First-principles data

[r2SCAN] W3MnB4 (Pmm2): magnetic moment per atom = 0.34 μB per atom
[PBE] NaCuZnS2 (No. 156): magnetic moment per atom = 0.00 μB per atom
[r2SCAN] BaLu2NiO5 (No. 71): magnetic moment per atom = 0.00 μB per atom
[r2SCAN+U] TbMnO4 (I41/amd) (remark: 4f moments left out): magnetic moment per atom = 0.00 μB per atom
[r2SCAN+U] Na2CaTiO4 (No. 31): magnetic moment per atom = 0.00 μB per atom
[r2SCAN] Li2BaGe (No. 59): magnetic moment per atom = 0.00 μB per atom
[r2SCAN] K2NaInBr4 (P4/mmm): magnetic moment per atom = 0.00 μB per atom
[r2SCAN+rVV10] uranic oxide (No. 194): magnetic moment per atom = 0.00 μB per atom
[r2SCAN+U] Ag2CoCrO4 (No. 164): magnetic moment per atom = 0.00 μB per atom
[PBE] VReRuGe (No. 129): magnetic moment per atom = 0.00 μB per atom
[r2SCAN] SrCo2Ga2 (I4/mmm): magnetic moment per atom = 0.00 μB per atom
[r2SCAN+D4] pyrophyllite dehydroxylate (Al2Si4O11): magnetic moment per atom = 0.00 μB per atom
[r2SCAN] Ca2CN (No. 2): magnetic moment per atom = 0.00 μB per atom
[r2SCAN+U+rVV10] caesium tetrachloroferrate(III) (No. 12): magnetic moment per atom = 0.00 μB per atom
[r2SCAN+rVV10] HfSe2S (P21/m): magnetic moment per atom = 0.00 μB per atom
[rev-vdW-DF2] PdI2Br2 (No. 55): magnetic moment per atom = 0.00 μB per atom
[PBE] CaCuSb (P63/mmc): magnetic moment per atom = 0.00 μB per atom
[r2SCAN] La2Cr3O9 (No. 12): magnetic moment per atom = 0.00 μB per atom
[rev-vdW-DF2] CsTlCl3 (Fm-3m): magnetic moment per atom = 0.00 μB per atom
[HSE06] BaLu2ZnO5 (Immm): magnetic moment per atom = 0.00 μB per atom
[PBE] UPS (I4mm): magnetic moment per atom = 0.74 μB per atom [measured: UPS (P4/nmm): saturation moment per atom = 0.3433 μB (single crystal, 20 K, vibrating-sample magnetometry)]
[r2SCAN] Nb6RhIr (Pm-3): magnetic moment per atom = 0.00 μB per atom
[r2SCAN+rVV10] Cs3Ag3BiAs (No. 160): magnetic moment per atom = 0.00 μB per atom
[r2SCAN+D4] boroethane (No. 12): magnetic moment per atom = 0.00 μB per atom